| crystal | space group | case | method | remark | result | observed |
|---|---|---|---|---|---|---|
| InGa2Al2As5 | R3m | (11-20) surface, 4.1 Å film | DFT-LDA | - | E_vac − E_VBM 5.42 eV | - |
| Ga4Al3As7 | Cm | - | DFT-LDA | - | a 13.21 angstrom; b-axis lattice constant 3.989 angstrom; lattice parameter c 11.94 angstrom | - |
| LaAgO2 | R-3m | - | PBE+D3 | - | calculated Eg^dir 3.173 eV | - |
| rubidium sulphide | - | (111) surface slab, about 9 Å thick, with Cs for the outermost Rb | r2SCAN meta-GGA | - | calculated band gap 1.97 eV | - |
| gold monobromide | - | 2D form | HSE06@PBE | - | E_vac − E_VBM 5.67 eV | - |
| 1T-PtSSe | - | 2D form, 3 layers | PBE+D3(BJ) | - | cleavage energy 0.74 J/m^2 | - |
| tetragonal WSi2 | I4/mmm | (110) surface, 9.1 Å film | GGA-PBE | - | vacuum work function 4.33 eV | WSi2 (I4/mmm): work function = 4.7 eV (300 K) |
| trigonal CdZnTe₂(112̄0) surface | P3m1, no. 156 | 6.8 Å film | HSE06@PBE | - | calculated band gap 2.61 eV | - |
| monoclinic La₂SeO₆ | C2/c, no. 15 | - | AM05 | doubtful: it includes the strain energy of another functional's geometry | E_form -2.21 eV atom⁻¹ | - |
| Hg2SSe | Cm | (010) surface, 8.5 Å film | GGA-PBEsol | - | E_vac − E_VBM 5.55 eV | - |
| monoclinic CoAsP(100) surface | P2₁, no. 4 | 10.4 Å film | GGA-PBEsol | - | vacuum work function 5.02 eV | - |
| trigonal MgCdSSe | P3m1, no. 156 | neutral Se vacancy, 36-atom cell | GGA-PBEsol | - | calculated widest gap in the density of states around EF 1.560 eV; calculated ε(lowest unoccupied) − ε(highest occupied) 1.560 eV | - |
| trigonal InGa₃Al₂N₆ | P3m1, no. 156 | - | GGA-PBEsol | - | a 3.210 angstrom; lattice parameter c 15.74 angstrom | - |
| tetragonal BaSrAlNbO₆ | I4/mmm, no. 139 | - | rSCAN | doubtful: it includes the strain energy of another functional's geometry | mixing energy relative to Sr₂AlNbO₆ and Ba₂AlNbO₆ in the P4/mmm structure 6.203 meV per atom | - |
| CdI2-type platinum(IV) selenide | - | 2D form, 1 layer | MS2 | - | E_vac − E_VBM 5.81 eV | - |
| As₄Se₃S₃ | - | 2D form | r2SCAN meta-GGA | doubtful | E_vac − E_VBM 6.04 eV | - |
| tetragonal Ba₃CaZr₄O₁₂ | P4̄2m, no. 111 | - | r2SCAN meta-GGA | - | E_form -3.61 eV atom⁻¹ | - |
| SiO2 | P21 | (100) surface, 13.0 Å film | PBE0@PBE | - | calculated Eg^dir 4.747 eV | bulk SiO2 (P42/mnm): optical gap = 8.75 eV (single crystal, 290 K, optical absorption threshold) |
| In2TeSe | R3m | sheet, 1 layer | PBE+D3(BJ) | - | cleavage energy 0.31 J/m^2 | - |
| cubic In₃GaP₄ | P4̄3m, no. 215 | neutral He interstitial, 32-atom cell, from the pure elements | r2SCAN meta-GGA | - | energy of formation 0.69 eV | - |
| monoclinic GeSi₃O₈ | P2/m, no. 10 | substitutional Al impurity at the Ge site, 1 in 4 | PET-OMAD-S (machine-learned potential) | - | energy of substitution -2.67 eV | - |
| hcp nickel(101̄0) surface | P6₃/mmc, no. 194 | 8.5 Å film | vdW-DF-cx | doubtful: it includes the strain energy of another functional's geometry | surface formation energy 2.80 J/m^2 | Ni (Fm-3m): mean surface energy = 1.94 J/m² (at melting point, in vacuum, zero creep) |
| In4GaAs5 | R3m | neutral In vacancy (site 2 of 4), 30-atom cell, from the pure elements | GGA-PBEsol | doubtful | energy of formation 3.03 eV | - |
| tetragonal Sr₂HfZrS₆ | I4/m, no. 87 | - | GGA-PBE | doubtful: it includes the strain energy of another functional's geometry | E_form -1.75 eV atom⁻¹ | - |